* Rb4BaS3 (Imm2): r²SCAN+rVV10 formation energy per atom -1.43 eV atom⁻¹
* NaAuO2 (Cmcm): r²SCAN+rVV10 bulk modulus 56 GPa
* Rb5K3O4 (Pm): DFT-HSE06 calculated minimum direct band gap 3.46 eV
* CsRbPd2Cl6 (Fm-3m): DFT-r2SCAN formation energy per atom -1.34 eV atom⁻¹
* IrSn2 (Fm-3m): DFT-PBE V/N 22.2 Å³/atom; vs expt.: volume = 21.22 Å³/atom (diffraction)
* NiMnTi2O6 (P1): r²SCAN+U net magnetization 0.30 μ_B/atom
* Ce2Pd6Zn11 (R-3m): DFT-PBE V/N 16.6 Å³/atom
* AgI (I4/mmm): DFT-HSE06 calculated minimum direct band gap 2.28 eV; vs expt.: AgI (P63mc): band gap = 2.8 eV
* vacancy-ordered double perovskite K2PdCl6: DFT-r2SCAN calculated band gap Eg 1.32 eV
* BaLuFe4O7 (P1): r²SCAN+U V/N 13.6 Å³/atom
* Rb2TeO3 (P-3): DFT-HSE06 calculated minimum direct band gap 4.95 eV
* BaRhBi (P2_13): r²SCAN+rVV10 bulk modulus 54 GPa
* Nb3Te4 (P63/m): DFT-PBE V/N 26.4 Å³/atom; vs expt.: volume = 25.69 Å³/atom (diffraction)
* BeThO3 (R-3c): DFT-HSE06 calculated band gap Eg 6.17 eV
* SrAgBi (P63/mmc): DFT-PBE net magnetization 0.00 μ_B/atom
* MgBe2O3 (Cmc2_1): r²SCAN0 V/N 8.0 Å³/atom